ScGeSbS4 (Cmme)
functional: GGA-PBE
formation energy: -0.71 eV atom⁻¹

Zn4GeSiO8 (I-4)
functional: SevenNet-l3i5+D3(BJ) (machine-learned potential)
formation energy: -1.82 eV atom⁻¹

RuCo (R-3m)
functional: GGA-PBE
remark: not the ground state; doubtful: it includes the strain energy of another functional's geometry
formation energy: 0.21 eV atom⁻¹

MoSTe (P63mc)
functional: SCAN
remark: doubtful: it includes the strain energy of another functional's geometry
formation energy: -0.57 eV atom⁻¹

ordered Sn0.5Ge0.25Si0.25 (Pmm2)
functional: GGA-PBE
formation energy: 0.12 eV atom⁻¹

Au2N3I (R-3m)
functional: SevenNet-l3i5 (machine-learned potential)
remark: doubtful: it relaxed to a cell whose proportions differ from the given one's by over 8%
formation energy: 1.24 eV atom⁻¹

TaMo5N6 (C2/m)
functional: GGA-PBEsol
remark: doubtful: it includes the strain energy of another functional's geometry
formation energy: -0.73 eV atom⁻¹

Hf3Ta2 (P3m1)
functional: r²SCAN
remark: doubtful: it includes the strain energy of another functional's geometry
formation energy: 0.22 eV atom⁻¹

lanthanum oxide chloride (P4/nmm)
functional: GGA-PBE
remark: doubtful: it includes the strain energy of another functional's geometry
formation energy: -3.17 eV atom⁻¹
measured: formation enthalpy -1005 kJ/mol (powder, 298 K, LaCl3 hydrolysis equilibrium with La solution calorimetry)

B2 HfRu (Pm-3m)
functional: PW91
formation energy: -0.80 eV atom⁻¹
measured: formation enthalpy -183.6 kJ/mol (calorimetry)

HgZnGaSb2 (P2/m)
functional: PET-OMAD-S (machine-learned potential)
formation energy: 0.15 eV atom⁻¹

Cu2AlInTe4 (I-4)
functional: r²SCAN
formation energy: -0.40 eV atom⁻¹

In4AlP2Sb3 (R3m)
functional: r²SCAN
formation energy: -0.25 eV atom⁻¹

cubic ruthenium diselenide
functional: DFT-LDA
formation energy: -0.51 eV atom⁻¹
measured: formation enthalpy -38.6 kcal/mol, or -0.558 eV/atom (298 K)

ordered W0.25Mo0.75N (P2/m)
functional: PET-OMat-S (machine-learned potential)
formation energy: -0.44 eV atom⁻¹

LaScTa2O8 (Cm)
functional: r²SCAN
remark: doubtful: it includes the strain energy of another functional's geometry
formation energy: -3.41 eV atom⁻¹